First-principles data

We ran HSEsol on MgSeO<sub>4</sub> (I-4) and found that its average volume per atom is 18.9 Å3/atom. When AgYOS (R-3m) is calculated with DFT (PBEsol), the average volume per atom is 16.8 Å3/atom. We ran OFR2 on Al<sub>4</sub>GaAuSc (P4/mmm) and found that its average volume per atom is 17.5 Å3/atom. When Ga<sub>2</sub>MgGeN<sub>4</sub> (I-42m) (uniaxially strained by -1.5% along [001]) is calculated with hybrid DFT (HSE06), the average volume per atom is 11.5 Å3/atom. We ran hybrid DFT (HSE06) on RuNi<sub>2</sub>Nb<sub>2</sub>Ti (I4/mmm) and found that its average volume per atom is 14.2 Å3/atom. We ran hybrid DFT (HSE06) on In<sub>2</sub>CuAgAu<sub>2</sub> (C2) and found that its average volume per atom is 18.6 Å3/atom. When Sc<sub>6</sub>TeS<sub>12</sub> (R-3) is calculated with SevenNet-0 (machine-learned potential), the average volume per atom is 21.1 Å3/atom. When Zn<sub>4</sub>BeS<sub>4</sub>Te (R3m) (uniaxially strained by -3.6% along [11-20]) is calculated with HISS, the average volume per atom is 19.8 Å3/atom. When K2NiF4-type Ca<sub>2</sub>SiO<sub>4</sub> (I4/mmm) is calculated with DFT (PBEsol), the average volume per atom is 10.6 Å3/atom. When Ca2SiO4 (P21/c) is measured, the volume is 14.02 Å³/atom (298 K, diffraction). We ran DFT (LDA) on γ-CuBr (F-43m) and found that its average volume per atom is 21.3 Å3/atom. Experimentally, it has a volume of 23.03 Å³/atom (diffraction). We ran DFT (PBEsol) on 3R-AlCuO<sub>2</sub> ((10-10) biaxial strain, ε = +2%) and found that its average volume per atom is 10.2 Å3/atom. In experiments on unstrained AlCuO2 (R-3m), the volume is 10.04 Å³/atom (diffraction). When Al<sub>4</sub>SbAs<sub>3</sub> (P2<sub>1</sub>) is calculated with r2SCAN+D3(BJ)-ATM, the average volume per atom is 22.2 Å3/atom. We ran DFT (PBEsol) on Cu<sub>2</sub>AgAu (I4/mmm) and found that its average volume per atom is 14.1 Å3/atom. We ran PET-OMAD-S (machine-learned potential) on ZnPbSn2P3Sb (P1) (+1% biaxial strain in the (100) plane) and found that its average volume per atom is 26.7 Å3/atom. We ran CHGNet 0.3.0 (machine-learned potential) on Al<sub>4</sub>GaInPd<sub>4</sub> (C2/m) (uniaxially strained by -2% along [001]) (remark: doubtful: it relaxed to a cell whose proportions differ from the given one's by over 8%) and found that its average volume per atom is 17.2 Å3/atom. When ZnPt<sub>2</sub>Sc (P4/mmm) is calculated with hybrid DFT (HSE06), the average volume per atom is 16.0 Å3/atom. When SnMg<sub>2</sub>Ge<sub>2</sub>O<sub>8</sub> (C2/m) is calculated with DFT (PBEsol), the average volume per atom is 11.0 Å3/atom. We ran DFT (r2SCAN) on SnY<sub>2</sub>N (R-3m) and found that its average volume per atom is 20.8 Å3/atom. When Rh<sub>4</sub>TiZn<sub>3</sub> (P4/mmm) is calculated with BEEF-vdW, the average volume per atom is 14.2 Å3/atom. When Zn<sub>2</sub>TiHf (P4mm) is calculated with DFT (LDA), the average volume per atom is 15.8 Å3/atom. When Al<sub>2</sub>GaInSb<sub>2</sub>As<sub>2</sub> (Cm) is calculated with DFT (LDA), the average volume per atom is 26.7 Å3/atom. We ran r2SCAN+D3(BJ) on SeS<sub>2</sub> (C2) (uniaxially strained by +0.5% along [010]) and found that its average volume per atom is 25.6 Å3/atom. We ran r2SCAN+rVV10 on Ti<sub>2</sub>MgO<sub>5</sub> (Cmcm) and found that its average volume per atom is 13.0 Å3/atom. Experiment gives it a volume of 11.37 Å³/atom (diffraction). We ran GFN1-xTB (tight binding) on HgCu<sub>2</sub>BrCl<sub>2</sub>I (P1) ((001) biaxial strain, ε = +1.6%) and found that its average volume per atom is 28.7 Å3/atom. When Sc3RuAg2 (P4/mmm) (+2% uniaxial strain along [001]) is calculated with hybrid DFT (HSE06), the average volume per atom is 19.1 Å3/atom. When Pt3Al (Pm-3m) (-1.2% biaxial strain in the (001) plane) is calculated with hybrid DFT (HSE06), the average volume per atom is 14.4 Å3/atom. When Cs3RbS2 (P-4m2) (at 0.5 GPa) is calculated with DFT (r2SCAN), the average volume per atom is 42.5 Å3/atom. We ran DFT (PBEsol) on BaAgBi (P63/mmc) and found that its average volume per atom is 31.9 Å3/atom. Measurements on it find a volume of 32.17 Å³/atom (293 K, diffraction). We ran PET-MAD-S 1.6 (machine-learned potential) on antifluorite Mg<sub>2</sub>Si ((001) biaxial strain, ε = +1%) and found that its average volume per atom is 21.5 Å3/atom. When unstrained Mg2Si (Fm-3m) is measured, the volume is 21.22 Å³/atom (diffraction). We ran DFT (PBEsol) on zinc-blende GaN (F-43m) ((001) biaxial strain, ε = -1.6%) and found that its average volume per atom is 11.2 Å3/atom. In experiments on unstrained GaN (P63mc), the volume is 11.52 Å³/atom (diffraction). We ran BEEF-vdW on FeB-type TiSi (Pnma) ((001) biaxial strain, ε = +0.5%) and found that its average volume per atom is 14.9 Å3/atom. When KH2N (Cm) is calculated with PET-OMAD-S (machine-learned potential), the average volume per atom is 13.3 Å3/atom. Measurements on KH2N (P21/m) find a volume of 13.86 Å³/atom (diffraction).